We ran optB88-vdW on Cu1 Ge6 Pt3 (R-3m, rhombohedral) and found that its electronic density of states near the Fermi level (within about 0.2 eV) is 0.341 states/eV per atom.
We ran PBEsol+SOC on Ag1 Fe1 Zn2 (P4/mmm, tetragonal) and found that its electronic density of states near the Fermi level (within about 0.2 eV) is 0.451 states/eV per atom, its largest single-site spin moment (m_max) is 2.106 μ_B and its max. abs. orbital moment on a single atom is 0.062 μ_B.
When Ag4 Au3 Mg2 (C2/m, monoclinic) (pressurized to 10 GPa) is calculated with revTPSS, the electronic density of states near the Fermi level (within about 0.2 eV) is 0.231 states/eV per atom.
When TiAlO3 (R-3) (+0.5% biaxial strain in the (0001) plane) is calculated with mBEEF, the electronic density of states near the Fermi level (within about 0.2 eV) is 0.397 states/eV per atom, the spin polarisation near the Fermi level is 100 % and the largest single-site spin moment (m_max) is 0.919 μ_B.
When Hf6Bi2P (P-62m) is calculated with SCAN+rVV10, the electronic density of states near the Fermi level (within about 0.2 eV) is 0.628 states/eV per atom.
When Cu1 Ni3 (Pmm2, orthorhombic) is calculated with HSE06, the electronic density of states near the Fermi level (within about 0.2 eV) is 0.344 states/eV per atom, the spin polarisation near the Fermi level is -32.68 % and the largest single-site spin moment (m_max) is 0.860 μ_B.
When Co5 Hf1 (F-43m, cubic) is calculated with mBEEF, the electronic density of states near the Fermi level (within about 0.2 eV) is 0.960 states/eV per atom, the spin polarisation near the Fermi level is -60.89 % and the largest single-site spin moment (m_max) is 1.887 μ_B.
We ran PBEsol on S1 Ti2 (P6_3/mmc, hexagonal) (same cell size and shape as Ti2Se) and found that its electronic density of states near the Fermi level (within about 0.2 eV) is 0.821 states/eV per atom, its arithmetic mean of the Voigt and Reuss shear moduli is 65.76 GPa, its E_Hill is 159.5 GPa, its single-crystal elastic constant C11 is 159.2 GPa, its single-crystal elastic constant C12 is 45.97 GPa and its single-crystal elastic constant C13 is 53.56 GPa.
When Cu1 Si1 Zr1 (P6_3/mmc, hexagonal) is calculated with PBEsol, the electronic density of states near the Fermi level (within about 0.2 eV) is 0.413 states/eV per atom, the arithmetic mean of the Voigt and Reuss shear moduli is 78.13 GPa, the E_Hill is 199.7 GPa, the single-crystal elastic constant C11 is 299.4 GPa, the single-crystal elastic constant C12 is 83.64 GPa and the single-crystal elastic constant C13 is 128.2 GPa.
We ran HSE06 on tungsten (uniaxial strain ε = -0.5% along [110]) and found that its electronic density of states near the Fermi level (within about 0.2 eV) is 0.283 states/eV per atom and its avg. Fermi velocity vF is 10.27 10⁵ m/s.
We ran SCAN+rVV10 on sodium titanium disulfide (P-3m1, trigonal) and found that its electronic density of states near the Fermi level (within about 0.2 eV) is 0.613 states/eV per atom and its avg. Fermi velocity vF is 3.106 10⁵ m/s.
When In3 Pu1 (Pm-3m, cubic) is calculated with PBEsol (remark: not the ground state), the electronic density of states near the Fermi level (within about 0.2 eV) is 2.389 states/eV per atom, the avg. Fermi velocity vF is 1.453 10⁵ m/s, the spin polarisation near the Fermi level is 76.97 %, the arithmetic mean of the Voigt and Reuss shear moduli is 41.67 GPa, the E_Hill is 103.2 GPa and the single-crystal elastic constant C11 is 108.7 GPa.
We ran PBEsol on MnGeS4 (C2/m) and found that its electronic density of states near the Fermi level (within about 0.2 eV) is 0.243 states/eV per atom, its spin polarisation near the Fermi level is 9.71 % and its largest single-site spin moment (m_max) is 3.088 μ_B.
When fluorite-type PtSn2 (Fm-3m, cubic) (-0.75% isotropic strain within the (111) plane) is calculated with r²SCAN, the electronic density of states near the Fermi level (within about 0.2 eV) is 0.315 states/eV per atom, the avg. Fermi velocity vF is 9.222 10⁵ m/s, the E_strain is 0.807 meV per atom and the half-trace of the in-plane stress tensor (compression negative) is -0.708 GPa.
When Al2 Cu1 Pt1 Ti2 (P-6m2, hexagonal) is calculated with PBEsol, the electronic density of states near the Fermi level (within about 0.2 eV) is 0.825 states/eV per atom.
When Ag1 Au3 Nb6 (Amm2, orthorhombic) is calculated with vdW-DF2, the electronic density of states near the Fermi level (within about 0.2 eV) is 0.751 states/eV per atom.
When Mn1 Pt2 Zr1 (P4/mmm, tetragonal) is calculated with LDA (VWN), the electronic density of states near the Fermi level (within about 0.2 eV) is 0.620 states/eV per atom, the avg. Fermi velocity vF is 3.866 10⁵ m/s, the spin polarisation near the Fermi level is -66.64 % and the largest single-site spin moment (m_max) is 2.853 μ_B.
When Cu1 F6 Ge1 (R-3, rhombohedral) (same cell size and shape as CuSiF6) is calculated with PBEsol, the electronic density of states near the Fermi level (within about 0.2 eV) is 0.607 states/eV per atom, the spin polarisation near the Fermi level is -100 % and the largest single-site spin moment (m_max) is 0.770 μ_B.
We ran OFR2 on Hf3PbO (Cmcm) and found that its electronic density of states near the Fermi level (within about 0.2 eV) is 0.548 states/eV per atom.
We ran mBEEF on Co4 Pb1 Sc5 (P4/mmm, tetragonal) and found that its electronic density of states near the Fermi level (within about 0.2 eV) is 0.411 states/eV per atom, its spin polarisation near the Fermi level is 22.12 % and its largest single-site spin moment (m_max) is 1.099 μ_B.
When ordered PbSi0.6Ge0.4 (Cm, monoclinic) is calculated with r2SCAN+rVV10, the electronic density of states near the Fermi level (within about 0.2 eV) is 0.260 states/eV per atom.
When lanthanum vanadite (Imma, orthorhombic) is calculated with PBEsol, the electronic density of states near the Fermi level (within about 0.2 eV) is 0.557 states/eV per atom, the spin polarisation near the Fermi level is 92.64 % and the largest single-site spin moment (m_max) is 1.712 μ_B. Measurements on LaVO3 (distorted perovskite, Pnma) find an ordered moment of 1.3 μB (for V, neutron scattering).
We ran TASK on β-molybdenum monoboride (Cmcm, orthorhombic) (+0.5% isotropic strain within the (100) plane) and found that its electronic density of states near the Fermi level (within about 0.2 eV) is 0.410 states/eV per atom and its avg. Fermi velocity vF is 6.205 10⁵ m/s.
When LuIrAl (P-62m) (on the lattice of UIrAl) is calculated with PBEsol, the electronic density of states near the Fermi level (within about 0.2 eV) is 0.726 states/eV per atom.